1. NaSi2N3 (Cmc21): DFT-HSE06 volume per atom 10.5 A^3/atom; vs lab value: volume = 10.59 Å³/atom (293 K, diffraction)
2. Pd5Ba (P6/mmm), neutral Pd vacancy defect (Vac(Pd)): r2SCAN with the RPA's correction RPA-corrected palladium vacancy formation energy 0.85 eV